wurtzite GaP in P63mc, -1.5% biaxial strain in the (11-20) plane by r²SCAN → lattice constant a 3.805 Å, lattice constant c 6.241 Å, density 4.224 g/cm³, mean distance to the nearest neighbour 2.334 Å, shortest distance from P to its first shell of neighbours 2.334 Å, longest distance from P to its first shell of neighbours 2.347 Å; vs observed: GaP (P63mc): a = 3.839, c = 6.34 Å (nanostructure, powder X-ray diffraction); unstrained GaP (zincblende, F-43m): density 4138 kg/m³ (298 K)
chalcopyrite MgSiP2 in I-42d by r²SCAN → lattice constant a 5.713 Å, lattice constant c 10.18 Å, density 2.285 g/cm³, mean distance to the nearest neighbour 2.323 Å, mean distance from Si to its 4 nearest neighbours 2.250 Å; vs observed: a = 5.721, c = 10.095 Å (diffraction), density 2.3 g/cm³ (chalcopyrite, 298 K, X-ray)
ordered W$_{0.5}$Mo$_{0.5}$S$_2$ in P-6m2, No. 187, +4.5% biaxial strain in the (0001) plane by r²SCAN+D3(BJ) → lattice constant a 3.311 Å, lattice constant c 12.16 Å, density 5.865 g/cm³, mean distance to the nearest neighbour 2.438 Å, shortest distance from S to its first shell of neighbours 2.437 Å, longest distance from S to its first shell of neighbours 2.440 Å
ordered In$_{0.25}$Al$_{0.75}$As$_{0.75}$Sb$_{0.25}$ in P3m1, No. 156 by r²SCAN → lattice constant a 4.167 Å, lattice constant c 13.74 Å, density 4.358 g/cm³, mean distance to the nearest neighbour 2.513 Å
CsBi$_2$F$_7$ in Cmmm, No. 65, at 5 GPa by r²SCAN → lattice constant a 7.107 Å, lattice constant b 11.48 Å, lattice constant c 4.439 Å, density 6.270 g/cm³, mean distance to the nearest neighbour 2.348 Å, shortest distance from Bi to its first shell of neighbours 2.240 Å
ordered In$_{0.25}$Ga$_{0.75}$P$_{0.25}$As$_{0.75}$ in R3m, No. 160, +1% uniaxial strain along [1-100] by r²SCAN → lattice constant a 4.071 Å, lattice constant c 39.77 Å, density 5.093 g/cm³, mean distance to the nearest neighbour 2.461 Å, shortest distance from As to its first shell of neighbours 2.439 Å, longest distance from As to its first shell of neighbours 2.564 Å
CsTlCu$_2$Cl$_4$ in I222, No. 23 by r²SCAN → lattice constant a 7.518 Å, lattice constant b 8.020 Å, lattice constant c 8.138 Å, density 4.103 g/cm³, mean distance to the nearest neighbour 2.411 Å, mean distance from Cl to its nearest neighbour 2.118 Å
chalcopyrite CuGaS2 in I-42d by HSE → lattice constant a 5.365 Å, lattice constant c 10.53 Å, density 4.324 g/cm³, mean distance to the nearest neighbour 2.301 Å, shortest distance from S to its first shell of neighbours 2.293 Å; vs observed: a = 5.35 Å (chalcopyrite, 300 K), density 4.35 g/cm³ (chalcopyrite)
Zr$_3$PtAl$_3$Si$_2$ in P-62m, No. 189 by GGA-PBEsol → lattice constant a 6.700 Å, lattice constant c 3.880 Å, density 6.670 g/cm³, mean distance to the nearest neighbour 2.636 Å
CaHgBr$_2$ in R-3m, No. 166 by r²SCAN → lattice constant a 4.209 Å, lattice constant c 28.71 Å, density 4.529 g/cm³, mean distance to the nearest neighbour 3.179 Å
PbSnS2 in Amm2 by r²SCAN+rVV10 → lattice constant a 4.146 Å, lattice constant b 4.101 Å, lattice constant c 11.64 Å, density 6.544 g/cm³, mean distance to the nearest neighbour 2.635 Å; vs observed: PbSnS2 (teallite, GeS type, Pnma): density 6.501 g/cm³ (298 K, X-ray diffraction)
rhombohedral Sb in R-3m, -0.5% biaxial strain in the (11-20) plane by r²SCAN → lattice constant a 4.327 Å, lattice constant c 11.56 Å, density 6.449 g/cm³, mean distance to the nearest neighbour 2.914 Å, shortest distance from Sb to its first shell of neighbours 2.914 Å, longest distance from Sb to its first shell of neighbours 2.922 Å; vs observed: unstrained Sb (R-3m): density 6691 kg/m³ (293 K); unstrained Sb (rhombohedral, R-3m): a = 4.307, c = 11.273 Å (hexagonal axes)
CaMgAgLa in F-43m, No. 216 by GGA-PBEsol → lattice constant a 7.587 Å, density 4.732 g/cm³, mean distance to the nearest neighbour 3.285 Å
Ba$_2$Rh$_2$Zn in R-3m, No. 166, -2.4% biaxial strain in the (0001) plane by r²SCAN → lattice constant a 4.404 Å, lattice constant c 28.82 Å, density 5.618 g/cm³, mean distance to the nearest neighbour 2.698 Å, shortest distance from Rh to its first shell of neighbours 2.570 Å, longest distance from Rh to its first shell of neighbours 2.891 Å
V$_2$In in I4/mmm, No. 139 by r²SCAN → lattice constant a 3.184 Å, lattice constant c 9.394 Å, density 7.557 g/cm³, mean distance to the nearest neighbour 2.626 Å, shortest distance from In to its first shell of neighbours 2.887 Å, longest distance from In to its first shell of neighbours 3.184 Å
Rb$_2$PdF$_5$ in P4/mmm, No. 123, at 2.5 GPa by r²SCAN → lattice constant a 5.795 Å, lattice constant c 4.185 Å, density 4.399 g/cm³, mean distance to the nearest neighbour 2.207 Å, shortest distance from Rb to its first shell of neighbours 2.898 Å, longest distance from Rb to its first shell of neighbours 2.930 Å